Compound  Symmetry  System  Theory  Cell volume per atom [Å³ per atom]  experiment
Ga3Al2As4Sb  #160  -  PET-OMat-S (machine-learned potential)  25  -
Ag-Al compound AgAl4  #166  -1% uniaxial strain parallel to [11-20]  DFT (PBEsol)  16  -
SrBaSSe  #160  -  SevenNet-l3i5 (machine-learned potential)  32  -
La-Ni-Cu-Ga compound LaNiCuGa  #160  -  MACE-MPA-0 (machine-learned potential)  19  -
Y-Zn-Ga compound YZnGa  #186  -  DFT (PBEsol)  19  -
Al5P4Sb  #160  (0001) biaxial strain, ε = +0.5%  PET-OMAD-S (machine-learned potential)  22  -
Mg2Cd3HgTe6 (magnesium cadmium mercury telluride)  #156  -  DFT-LDA  33  -
ScTlSSe  #187  -  DFT (PBEsol)  23  -
CCl4  I-42m  -  HSE06+D3  28  -
LiRhSe2 (lithium rhodium selenide)  #166  -  PET-OMAD-S (machine-learned potential)  18  -
3R-tantalum diselenide  #160  -  rVV10  23  TaSe2 (P63/mmc): volume 21.75 Å³/atom (diffraction)
HfTiO4  I41md  +3.6% uniaxial strain along [001]  DFT (PBEsol)  12  -
In2Al3PAs4  #119  at a pressure of 4 GPa  DFT (r2SCAN)  23  -
Hf2SnVSe8 (hafnium tin vanadium selenide)  #156  -  r2SCAN+rVV10  24  -
MgHfF6 (magnesium hafnium fluoride)  #225  -  PET-MAD-S 1.6+D3(BJ) (machine-learned potential)  16  -
CsRbGeBr4  I4mm  +2% biaxial strain in the (110) plane  MACE-MPA-0+D3(BJ) (machine-learned potential)  39  -
Sn3SeS2  #12  -  DFT (r2SCAN)  25  -
BaAg2SiSeS3  #8  -  hybrid DFT (HSE06)  24  -
Mg-Sc-Zn-Ga compound MgScZnGa  #47  -  HISS  18  -
Mg-Zr compound MgZr3  #194  -  SG4  22  -
lithium peroxide  #12  -2.4% uniaxial strain parallel to [010]  DFT (PBEsol)  9  unstrained LiO (P63/mmc): volume 8.37 Å³/atom (diffraction)
Mg2PbSiP4  #82  -  hybrid DFT (HSE06)  23  -
RbKH2  R3m  -  vdW-DF  26  -
SrAsH  #11  -  DFT (PBEsol)  21  -
NbRhPtCu  I-4m2  -  rMS-RPBEl  14  -
Ti-Ga compound Ti3Ga  #139  -  DFT (PBEsol)  16  Ti3Ga (P63/mmc): volume 16.54 Å³/atom (diffraction)
Lu3YO6 (lutetium yttrium oxide)  #156  -  DFT (r2SCAN)  13  -
ZrTiGe  P4/nmm  -  PET-OMAD-S (machine-learned potential)  18  -
MgZnSeS  #33  -  DFT (r2SCAN)  23  -
Sc3Zn2Ga  P-3m1  +1.6% biaxial strain in the (0001) plane  HSEsol+SOC  19  -
In3GaAs4 (indium gallium arsenide)  #25  -  HISS  26  -
SbPS  #1  -  optB88-vdW  28  -